Simulation summary

When triclinic K2Sn2TeSe5 (P1) is calculated with DFT-PBEsol (remark: doubtful: it relaxed to a cell whose proportions differ from the given one's by over 8%), the E_form is -0.6 eV atom⁻¹.

We ran DFT (LDA) on rhombohedral niobium trialuminide (R-3m) and found that its density of states within about 0.4 eV of the Fermi energy is 0.538 states/eV per atom.

We ran DFT-PBEsol on monoclinic Cu2CdSiSSe3 (Cm) (+0.8% uniaxial strain along [100]) and found that its volume per atom is 21 Å3/atom.

We ran RS-DDH on monoclinic Li3H3ICl2Br3 (Cm) and found that its calculated band gap Eg is 7.1 eV.

When trigonal scandium lithium selenide (ScLiSe2) (P-3m1) is calculated with DFT-HSE06, the calculated band gap Eg is 1.9 eV.

We ran DFT-PBEsol on MgCN2 (R-3m) and found that its wavenumber of the lowest-lying optical phonon at the Brillouin zone centre (negative if imaginary) is 255.1 cm^-1, its orientationally averaged electronic relative permittivity εr,∞ is 3.420, its direction-averaged n(0) is 1.849 and its optical birefringence (extraordinary minus ordinary) is 0.553.

When rhombohedral yttrium zinc titanium oxide (Y2ZnTiO6) (R-3) is calculated with B1WC, the volume per atom is 11 Å3/atom.

We ran r²SCAN+SOC on A15 Mo3Ge and found that its E_form is -0.2 eV atom⁻¹. Measurements on it find a formation enthalpy of -21 kJ/mol.

We ran DFT-PBEsol on rhombohedral nickel indium tin selenide (Ni3InSnSe2) (R-3m) and found that its bulk modulus B is 90 GPa.

We ran MACE-MPA-0 (machine-learned potential) on Ba2CuSe3 (Immm) and found that its E_form is -1.4 eV atom⁻¹.

When monoclinic Ta2AgPd3 intermetallic (Pm) is calculated with DFT (LDA) (remark: doubtful: it includes the strain energy of another functional's geometry), the TaPd2–TaAg2 mixing energy (Cmcm endmembers as reference) is -22.35 meV/atom.

When rhombohedral ZnAl4As4Se (R3m) is calculated with PBEsol+SOC, the me* is 0.34 mₑ.

We ran DFT-HSE06 on La3AuS6 (P-1) (-3.6% biaxial strain in the (001) plane) and found that its wavenumber of the lowest-lying optical phonon at the Brillouin zone centre (negative if imaginary) is 47.97 cm^-1.

When trigonal Ta5Mo intermetallic (P-3m1) is calculated with SCAN+rVV10, the density of states within about 0.2 eV of the Fermi energy is 1.075 states/eV per atom.

We ran r²SCAN0 on CuHg2GaTe4 (I-42m) and found that its calculated band gap Eg is 1.3 eV.

We ran rev-vdW-DF2 on monoclinic tellurium disulfide (C2) and found that its calculated lowest direct bandgap is 1.140 eV.

We ran DFT (LDA) on trigonal CuPd intermetallic (P3m1) and found that its density of states within about 0.2 eV of the Fermi energy is 0.559 states/eV per atom and its avg. Fermi velocity vF is 5.502 10⁵ m/s.

We ran DFT-PBEsol on arsenopyrite-type iridium dinitride (-1.2% uniaxial strain along [010]) and found that its wavenumber of the lowest-lying optical phonon at the Brillouin zone centre (negative if imaginary) is 177.9 cm^-1.

When triclinic potassium bismuth oxide (K2Bi2O5) (P1) is calculated with DFT-r2SCAN, the orientationally averaged electronic relative permittivity εr,∞ is 3.588 and the direction-averaged n(0) is 1.894.

We ran PBEsol+D3(BJ)+SOC on tetragonal ordered Ga0.6Al0.4As (I-4m2) (on the lattice of Ga3Al2P5) and found that its calculated lowest direct bandgap is 1.100 eV. Experiment gives Ga0.6Al0.4As (alloy, F-43m) a band gap of 1.92 eV (film, 296 K, band-edge photoluminescence peak energy, composition by AES).

We ran DFT-PBEsol on orthorhombic YNi3Ga2 intermetallic (Cmmm) and found that its calculated band gap Eg is 0.0 eV.

We ran r²SCAN+SOC on EuAgSeF (P4/nmm) (+3% uniaxial strain along [110]) and found that its total magnetic moment per atom is 1.7 μB/atom.

We ran DFT-PBEsol on cubic rubidium barium mercury arsenide (RbBaHgAs) (F-43m) and found that its bulk modulus B is 28 GPa.

When wurtzite CdO (P63mc) (+1.5% biaxial strain in the (10-10) plane) is calculated with DFT-HSE06, the calculated band gap Eg is 1.1 eV. In experiments on unstrained CdO (phase not stated), the band gap is 0.84 eV (low-temperature data where available).

We ran r²SCAN+D3(BJ) on orthorhombic Al2In2PAsSb2 (Fmm2) (+2% uniaxial strain along [100]) and found that its strain-induced change in total energy is 2.918 meV/atom and its uniaxial stress (tension positive) is 1.677 GPa.

We ran HSE12s on tetragonal AgPN2 (I-42d) and found that its calculated lowest direct bandgap is 4.417 eV.

We ran DFT-r2SCAN on stishovite (SiO2) (P42/mnm) (-2% uniaxial strain along [100]) and found that its wavenumber of the lowest-lying optical phonon at the Brillouin zone centre (negative if imaginary) is 237.6 cm^-1, its directionally averaged lattice thermal conductivity κL at room temperature is 96.64 W m⁻¹ K⁻¹, its phonon thermal conductivity perpendicular to the c-axis at room temperature is 78.38 W m⁻¹ K⁻¹, its c-axis component of the lattice thermal conductivity tensor at room temperature is 133.2 W m⁻¹ K⁻¹ and its mean κ_lat of the monoisotopic crystal at room temperature is 99.12 W m⁻¹ K⁻¹. Measurements on unstrained SiO2 (P42/mnm) find a thermal conductivity of 80 W/(m K) (single crystal, 295 K, time-domain thermoreflectance).

When hexagonal Ba2Zn2SiPb (P-6m2) is calculated with vdW-DF, the E_form is -0.5 eV atom⁻¹.

When orthorhombic Al3BPAsSb2 (Amm2) is calculated with PET-OMAD-S (machine-learned potential) (remark: doubtful: the cell is unstable against strain in DFT), the bulk modulus B is 66 GPa.

When hexagonal Li2Ca2SbBi (P-6m2) is calculated with SevenNet-l3i5 (machine-learned potential), the bulk modulus B is 34 GPa.

We ran DFT-PBEsol on hexagonal SrHSCl (P6_3mc) and found that its calculated band gap Eg is 3.9 eV.

When tetragonal titanium germanide (Ti2Ge) (I4/mmm) is calculated with DFT-HSE06, the density of states within about 0.2 eV of the Fermi energy is 0.438 states/eV per atom and the avg. Fermi velocity vF is 2.703 10⁵ m/s.